## TiO2 (space group Pna2_1, no. 33)
HISS results
atomic volume: 23.7 Å³ per atom
observed: TiO2 (P42/mnm): volume = 10.41 Å³/atom (diffraction)

## LaAgTe2 (space group P2_12_12_1, no. 19)
N12 results
atomic volume: 31.7 Å³ per atom

## HfFeGa5 (space group P4/mmm, no. 123)
PBEsol results
atomic volume: 15.5 Å³ per atom

## L12 ZrAl3 (space group Pm-3m)
r²SCAN results
atomic volume: 17.0 Å³ per atom
observed: ZrAl3 (I4/mmm): volume = 17.34 Å³/atom (diffraction)

## CaRuZn (space group Imma, no. 74)
HSE06 results
atomic volume: 18.2 Å³ per atom

## Ni6SnAs (space group P4/mmm, no. 123)
PET-OMat-S (machine-learned potential) results
atomic volume: 12.2 Å³ per atom

## ScAuIn (space group F-43m, no. 216)
r²SCAN results
atomic volume: 22.9 Å³ per atom

## CdI3 (space group C2)
r²SCAN results
atomic volume: 45.5 Å³ per atom

## V4Pt (space group C2/m, no. 12)
r²SCAN results
atomic volume: 13.5 Å³ per atom

## MgCd5S6 (space group C222, no. 21)
r²SCAN results
atomic volume: 24.9 Å³ per atom

## Ca2Cu2PAs (space group P-6m2, no. 187)
HSE06 results
atomic volume: 19.4 Å³ per atom

## LuAgO2 (space group P63/mmc)
r²SCAN results
atomic volume: 15.6 Å³ per atom